Calculated properties

At the PBEsol level, the aluminum platinum gallium germanide Al4Pt2GaGe [P-6m2] (remark: without LO-TO splitting) shows a highest-frequency Γ mode without LO–TO splitting of 436 1/cm.
At the SevenNet-0 (machine-learned potential) level, NaAgTe [F-43m] (remark: without LO-TO splitting) shows a highest-frequency Γ mode without LO–TO splitting of 151 1/cm.
According to HSE06+D3(BJ), the vanadium mercury bromide VHgBr4 [C2/m] (remark: not the ground state; without LO-TO splitting) has a highest-frequency Γ mode without LO–TO splitting of 237 1/cm.
According to PBEsol, Sc6In2O [Fm-3m] (remark: without LO-TO splitting) has a highest-frequency Γ mode without LO–TO splitting of 425 1/cm.
According to PET-MAD-S 1.6 (machine-learned potential), AgCuGeS2Te [Cm] (-1.5% equibiaxial strain in (010)) (remark: without LO-TO splitting) has a highest-frequency Γ mode without LO–TO splitting of 370 1/cm.
At the r²SCAN+D3(BJ) level, InSbS3 [C2/m] (+0.5% biaxial strain in the (100) plane) (remark: without LO-TO splitting) shows a highest-frequency Γ mode without LO–TO splitting of 319 1/cm.
According to r2SCAN, Ge4RuP4 [P1] (+3% equibiaxial strain in (001)) (remark: without LO-TO splitting) has a highest-frequency Γ mode without LO–TO splitting of 399 1/cm.
At the r²SCAN+D3(BJ) level, AuSr2O2I [R-3m] (remark: without LO-TO splitting) shows a highest-frequency Γ mode without LO–TO splitting of 596 1/cm.
At the r2SCAN level, CrB-type YSi [Cmcm] (-4.5% uniaxial strain along [010], other dimensions held) (remark: without LO-TO splitting) shows a highest-frequency Γ mode without LO–TO splitting of 372 1/cm.
At the PBEsol level, hexagonal MoP ([1-100] axis strained by +2.4%, remaining dimensions unchanged) (remark: without LO-TO splitting) shows a highest-frequency Γ mode without LO–TO splitting of 401 1/cm. Experimentally, unstrained MoP (P-6m2) has a highest zone-centre phonon of 409 cm⁻¹ (single crystal, Raman at room temperature).
According to PET-MAD-S 1.6 (machine-learned potential), SnGe3Si6 [I-4m2] (uniaxial [110] strain of -1%) (remark: without LO-TO splitting) has a highest-frequency Γ mode without LO–TO splitting of 476 1/cm.
At the MACE-MPA-0 (machine-learned potential) level, the tantalum silicide TaSi2 [Cmcm] (using the ZrSi2 cell parameters) (remark: without LO-TO splitting) shows a highest-frequency Γ mode without LO–TO splitting of 271 1/cm.
At the r2SCAN level, chalcopyrite CuBS2 (uniaxial [110] strain of +1%) (remark: without LO-TO splitting) shows a highest-frequency Γ mode without LO–TO splitting of 655 1/cm.
At the PET-OMAD-S (machine-learned potential) level, IrCuAl2 intermetallic [P4/mmm] (remark: without LO-TO splitting) shows a highest-frequency Γ mode without LO–TO splitting of 392 1/cm.
At the PBEsol level, Ca4La4IrRu intermetallic [I4/mmm] (+1% equibiaxial strain in (001)) (remark: without LO-TO splitting) shows a highest-frequency Γ mode without LO–TO splitting of 218 1/cm.
At the PBEsol level, Ga2In5P3As4 [R3m] (remark: without LO-TO splitting) shows a highest-frequency Γ mode without LO–TO splitting of 326 1/cm.
According to MACE-MPA-0 (machine-learned potential), the potassium lithium thallium oxide KLiTl2O2 [Cm] (remark: without LO-TO splitting) has a highest-frequency Γ mode without LO–TO splitting of 427 1/cm.
According to PBEsol, SnC [P3m1] (+0.8% biaxial strain in the (0001) plane) (remark: without LO-TO splitting) has a highest-frequency Γ mode without LO–TO splitting of 646 1/cm.
At the BLYP level, MgSO4 [I-4] (remark: without LO-TO splitting) shows a highest-frequency Γ mode without LO–TO splitting of 1023 1/cm. When MgSO4 (Pnma) is measured, the highest zone-centre phonon is 1256 cm⁻¹ (powder, Raman spectroscopy).
According to HISS, MgZrCuZn [F-43m] (remark: without LO-TO splitting) has a highest-frequency Γ mode without LO–TO splitting of 269 1/cm.
At the PET-OMAD-S (machine-learned potential) level, TiWVC3 [P3m1] (+1% biaxial strain in the (10-10) plane, other dimensions held) (remark: without LO-TO splitting) shows a highest-frequency Γ mode without LO–TO splitting of 677 1/cm.
At the HSE06 level, In3BSb4 [I-42m] (remark: without LO-TO splitting) shows a highest-frequency Γ mode without LO–TO splitting of 523 1/cm.
At the PET-OMat-S (machine-learned potential) level, Sc2TiMnAu8 intermetallic [I4/mmm] (remark: without LO-TO splitting) shows a highest-frequency Γ mode without LO–TO splitting of 240 1/cm.
According to PBEsol, zircon-type ZrSiO4 (remark: without LO-TO splitting) has a highest-frequency Γ mode without LO–TO splitting of 994 1/cm. When it is measured, the highest zone-centre phonon is 1008 cm⁻¹ (zircon, tetragonal, Raman spectroscopy).
At the PBEsol level, the lead mercury magnesium telluride PbHg2MgTe4 [I-4] (using the CdHg2MgTe4 cell parameters) (remark: without LO-TO splitting) shows a highest-frequency Γ mode without LO–TO splitting of 268 1/cm.
At the HSE06 level, orthorhombic SnCsBr3 [Pnma] (remark: without LO-TO splitting) shows a highest-frequency Γ mode without LO–TO splitting of 182 1/cm.
According to PET-MAD-S 1.6 (machine-learned potential), Al2AsSb [P3m1] (remark: without LO-TO splitting) has a highest-frequency Γ mode without LO–TO splitting of 352 1/cm.
At the r2SCAN level, Sn3Ga3Au2CuZr3 [P-1] (-1% equibiaxial strain in (010)) (remark: without LO-TO splitting) shows a highest-frequency Γ mode without LO–TO splitting of 225 1/cm.
According to r²SCAN+D3(BJ), Sr2GeI6 [R-3m] (remark: without LO-TO splitting) has a highest-frequency Γ mode without LO–TO splitting of 171 1/cm.
At the PBEsol level, TaNbRu [I4mm] (remark: without LO-TO splitting) shows a highest-frequency Γ mode without LO–TO splitting of 238 1/cm.
At the PBEsol level, Ag6TeO6 [R-3] (remark: without LO-TO splitting) shows a highest-frequency Γ mode without LO–TO splitting of 592 1/cm.
At the PBEsol level, SrKCO3F [P-6m2] (remark: without LO-TO splitting) shows a highest-frequency Γ mode without LO–TO splitting of 1429 1/cm.